Simulation summary

monoclinic C6H4BrCu2N5 (space group Cc) by r²SCAN+rVV10 → atomic volume 11.2 Å³/atom; vs expt.: volume 11.77 Å³/atom (293 K, diffraction)
LaIrSi2 (space group Cmcm) by r2SCAN → atomic volume 19.5 Å³/atom
ScZrSi (space group P-62m) by r2SCAN → atomic volume 19.7 Å³/atom
orthorhombic Ca2 Cu3 O10 Ra2 Tl2 (space group Imm2) by r²SCAN+U → atomic volume 14.7 Å³/atom
PrP2 (space group P21/c) by r2SCAN → atomic volume 22.2 Å³/atom
Y3MgAg4 (space group P4/mmm) by r2SCAN → atomic volume 22.6 Å³/atom
monoclinic Ca1 Li1 O3 Tl1 (space group P21/m) by r2SCAN → atomic volume 12.8 Å³/atom
KHgPuSe3 (space group Cmcm) by r²SCAN+rVV10 → atomic volume 28.8 Å³/atom